| Compound | Symmetry | System | experiment | Theory | Volume [Å³ per atom] |
|---|---|---|---|---|---|
| SiO2 | Ibam, #72 | uniaxially strained by -1.2% along [100] | unstrained SiO2 (P3121): volume = 12.58 Å³/atom (diffraction) | PET-OMAD-S (machine-learned potential) | 13 |
| Al5P2AsN2 | I-4m2, #119 | at a pressure of 3 GPa | - | vdW-DF3-opt1 | 16 |
| rhombohedral TaBiBa2O6 | - | (10-10)-plane biaxial strain: +2% | - | r2SCAN | 16 |
| Cu2ZnZrSe4 | I-4 | - | - | r2SCAN | 23 |
| SrCaHg4 | Cm | - | - | PBEsol | 26 |
| Ag2Cu2TiTe4 (silver copper titanium telluride) | I-42m, #121 | (001)-plane biaxial strain: -0.75% | - | PBEsol | 25 |
| Ag5BrI4 | I4/mmm, #139 | (110)-plane biaxial strain: +1% | - | GFN1-xTB (tight binding) | 29 |
| ScInS2 (scandium indium sulfide) | R3m, #160 | (0001)-plane biaxial strain: -2.4% | - | HSE06 | 22 |
| Nb-Au-Al compound NbAuAl2 | P4/mmm, #123 | (100)-plane biaxial strain: +2% | - | rMS-RPBEl | 16 |
| Nb-Ir-In compound NbIrIn | P-62m, #189 | - | - | r2SCAN | 17 |
| Ag4Br3I | Pm-3m, #221 | - | - | r2SCAN | 25 |
| HfSn2S6 | R-3 | at 1.5 GPa | - | r²SCAN+D3(BJ) | 22 |
| Pb2Sb2O7 | Imma | - | Pb2Sb2O7 (Fd-3m): volume = 12.78 Å³/atom (diffraction) | MACE-MPA-0 (machine-learned potential) | 14 |
| HgPbSSe | P6_3mc, #186 | at a pressure of 1 GPa | - | r²SCAN+rVV10+SOC | 28 |
| Ag4SrAs2 (silver strontium arsenide) | R-3m, #166 | - | - | r²SCAN+SOC | 21 |
| MgYCuZn | F-43m | - | - | PBEsol | 18 |